Simulation summary

With DFT (PBE), we obtain for zinc metastannate in #155 (ε_biax = -3.6% in the (0001) plane) a strain normal to the (0001) plane of 3.139 %. Calculations on Hf₃NbO₈ in #221 (ε_biax = -3% in the (001) plane) with DFT (PBEsol) yield a volume of 10.0 Å³ per atom. Calculations on AgCuSnSe₃ in #8 (-1.5% axial strain in the [100] direction) with PBE+D3 yield a computed band gap of 0.00 eV. With rev-vdW-DF2, we obtain for h-boron nitride (under 2 GPa pressure) a computed smallest direct gap of 3.319 eV. In experiments on BN (hexagonal (layered), P63/mmc), the smallest direct gap is 6.42 eV (film, 300 K, photocurrent excitation spectroscopy). With PET-MAD-S 1.6 (machine-learned potential), we obtain for rhombohedral antimony in #166 (under biaxial strain of +2.25% in the (0001) plane, other dimensions fixed) an energy relative to the unstrained cell of 9.966 meV/atom and a mean in-plane stress, positive in tension of 2.193 GPa. With DFT (r2SCAN), we obtain for WMoO6 in Amm2 a lowest optical phonon at the zone centre (negative if imaginary) of 82.67 cm⁻¹. Calculations on ordered Hf₀.₂₅Ti₀.₇₅O₂ in #166 (at the lattice parameters of HfZr₃O₈) with DFT (PBE) yield a computed band gap of 1.25 eV. With GFN1-xTB (tight binding), we obtain for Bi₃Te₂Se in #156 (remark: without LO-TO splitting) a top optical phonon of 198 cm⁻¹. Calculations on BiFe₂AlO₆ in #146 with MACE-MPA-0 (machine-learned potential) yield a lowest optical phonon at the zone centre (negative if imaginary) of 105.2 cm⁻¹. Calculations on KO₄Cl in #88 with DFT (PBEsol) yield a volume of 15.1 Å³ per atom. Experimentally, KO4Cl (Pnma) has a volume of 14.80 Å³/atom (120 K, diffraction). Calculations on GeSi3O8 in C2 with hybrid DFT (HSE06) yield a computed smallest direct gap of 6.563 eV. Calculations on Sb3AsS3 in R3m with DFT (PBEsol) yield a volume of 27.7 Å³ per atom. Calculations on copper antimony diselenide in #156 with PET-OMat-S (machine-learned potential) yield a volume of 26.6 Å³ per atom. Calculations on silver nitrate in #167 (at the lattice parameters of NaNO₃) with DFT (r2SCAN) yield a computed smallest direct gap of 1.948 eV. Calculations on InHF₂ in #123 with DFT (LDA) yield a volume of 15.9 Å³ per atom. Calculations on PbZrCl₆ in #51 with rVV10 yield an energy of formation of -1.47 eV per atom. Calculations on a nanosheet of MoReS₃Se (-0.75% uniaxial strain along the shortest lattice vector) with DFT (r2SCAN) yield a density of states within about 0.2 eV of the Fermi level of 0.425 states/eV per atom. Calculations on lead zirconate in #38 (under 1.5 GPa pressure) with DFT (PBE) yield a computed band gap of 2.67 eV. With MACE-MPA-0 (machine-learned potential), we obtain for InLi₇O₄ in #12 a lowest optical phonon at the zone centre (negative if imaginary) of -204.2 cm⁻¹. With revPBE, we obtain for SnGe7Si4 in Cm (remark: doubtful: so small a gap may close between the k-points) a computed band gap of 0.05 eV. Calculations on Ge₄TiSnO₈ in #10 with DFT (PBEsol) yield a density of 4.957 g/cm³, a mean distance to the nearest neighbour of 1.977 Å, a lattice constant a of 7.296 Å, a lattice constant b of 3.036 Å, a lattice constant c of 8.849 Å and a β of the conventional cell of 90.49 °. Calculations on fluorite ceria (sheared by +1.5% between the [110] and [001] axes) with DFT (PBE) yield an energy relative to the unstrained cell of 0.454 meV/atom and a shear stress of 0.742 GPa. Calculations on LiAuCl₂ in #166 (at the lattice parameters of LiAgCl₂) with PBE+D3 yield a hole mass (harmonic mean over directions) of 1.034 m_e. With vdW-DF2, we obtain for ordered K₀.₅Na₀.₅NbO₃ in #146 (remark: doubtful) a hole mass (harmonic mean over directions) of 1.852 m_e.